{"formula": "In4Te2SeS", "sg": "P3m1", "case": "-3% biaxial strain in the (0001) plane", "xc": "PBE0", "calculated direct band gap [eV]": 1.645}
{"formula": "BN", "sg": "Fmm2", "case": "+1.2% biaxial strain in the (010) plane", "xc": "r²SCAN+rVV10", "E_strained − E_unstrained [meV per atom]": 8.548, "mean in-plane stress (negative in compression) [GPa]": 12.77}
{"formula": "HgCu2", "sg": "P-3m1", "xc": "GGA-PBE", "average volume per atom [Å3/atom]": 15.9}
{"formula": "V3NiC3", "sg": "Cmcm", "xc": "GGA-PBE", "magnetic moment [μB per atom]": 0.00}
{"formula": "Ti4ZnPbC2", "sg": "P-6m2", "case": "-1% strain applied along the [11-20] axis", "xc": "GGA-PBE", "remark": "doubtful: the average over energy may be far from the value at the Fermi level itself, and can even change the other way", "near-Fermi-level density of states (DOS, window half-width ≈ 0.2 eV) [states/eV per atom]": 0.481}
{"formula": "BiGaSeTe2", "case": "2D form, in the BiSbSeTe2 lattice", "xc": "GGA-PBE", "conduction band minimum below the vacuum level [eV]": 4.35}
{"formula": "RuBiFe2O6", "sg": "R3", "xc": "r²SCAN", "remark": "doubtful: it includes the strain energy of another functional's geometry", "ΔH_f [eV per atom]": -1.32}
{"formula": "C", "sg": "Fd-3m", "xc": "WC", "average volume per atom [Å3/atom]": 5.8, "measured": "volume = 5.67 Å³/atom (283 K, diffraction)"}
{"formula": "Li2TaNbO6", "sg": "C2", "xc": "GGA-PBEsol", "electron effective mass [m₀]": 1.68}
{"formula": "WZ indium monophosphide", "xc": "GGA-PBE", "electron effective mass [m₀]": 0.04, "measured": "InP (P63mc): electron mass = 0.078 m_e (nanostructure, along c, magneto-photoluminescence up to 29 T)"}
{"formula": "Y2Sc4InN7", "sg": "R3m", "xc": "GGA-PBEsol", "remark": "doubtful: the gap is so narrow that the bands may be inverted", "electron effective mass [m₀]": 0.30}
{"formula": "TaMnNiAl", "sg": "F-43m", "xc": "PET-OMat-S (machine-learned potential)", "longitudinal sound velocity v_l (polycrystalline) [km/s]": 5.318, "v_t (polycrystal) [km/s]": 2.600, "elastic Debye temperature θ_D [K]": 366.1}